{"compound": "BaFe2O8P2", "space_group": "P-1", "system": "+2.4% uniaxial strain along [010], other dimensions held", "method": "LDA+U", "calculated E_gap [eV]": 0.24, "experiment": "unstrained BaFe2O8P2 (R-3): optical gap 1.5 eV (optical spectroscopy)"}
{"compound": "ordered Ga0.75Al0.25As", "space_group": "P3m1", "system": "+2.4% uniaxial strain along [0001]", "method": "r2SCAN+D3(BJ)", "calculated E_gap [eV]": 0.99, "experiment": "Ga0.75Al0.25As (alloy, F-43m): band gap 1.81 eV (film, 300 K, direct, reflectivity)"}
{"compound": "GeO2Zn", "space_group": "Cmc21", "method": "mBJ", "calculated E_gap [eV]": 2.57}
{"compound": "Cs2AgTaS4", "space_group": "Fddd", "method": "r2SCAN", "calculated E_gap [eV]": 2.89}
{"compound": "rock-salt barium sulphide", "method": "r2SCAN+D3(BJ)", "calculated E_gap [eV]": 2.50, "experiment": "band gap 4.0 eV"}
{"compound": "NaTl-type InLi", "method": "WC", "calculated E_gap [eV]": 0.00}
{"compound": "CdHgSTe", "space_group": "P3m1", "system": "+1.6% biaxial strain in the (0001) plane", "method": "r2SCAN", "calculated E_gap [eV]": 0.00}
{"compound": "MoTiN2", "space_group": "P4/mmm", "system": "at 2.5 GPa", "method": "PBE+SOC", "calculated E_gap [eV]": 0.00}
{"compound": "ordered AlAs0.5Sb0.5", "space_group": "P3m1", "system": "on the lattice of Ga2AsSb", "method": "r2SCANh", "calculated E_gap [eV]": 1.52}
{"compound": "GaSb2", "space_group": "Pa-3", "method": "PBE", "calculated E_gap [eV]": 0.00}
{"compound": "tantalum phosphide (TaP)", "space_group": "I41md", "system": "-4.5% uniaxial strain along [100]", "method": "HSE06", "calculated E_gap [eV]": 0.00, "experiment": "unstrained TaP (I41md): band gap 0 eV (metallic, no gap)"}
{"compound": "Pt3Se4Te2", "space_group": "P3m1", "system": "-1% biaxial strain in the (0001) plane", "method": "r2SCAN+rVV10", "calculated E_gap [eV]": 0.00}
{"compound": "ordered Rb0.5Li0.5Au", "space_group": "P4/mmm", "system": "at 2 GPa", "method": "MS2", "calculated E_gap [eV]": 0.00}
{"compound": "NiPtSi2", "space_group": "P4mm", "system": "+3% uniaxial strain along [100], other dimensions held", "method": "LDA", "calculated E_gap [eV]": 0.00}
{"compound": "MoSTe", "space_group": "R3m", "method": "HSE06@PBE", "calculated E_gap [eV]": 0.71}
{"compound": "cadmium(II) chloride (CdCl2)", "space_group": "R-3m", "method": "LDA", "calculated E_gap [eV]": 3.32, "experiment": "band gap 6.4 eV (single crystal, near-normal-incidence reflectance)"}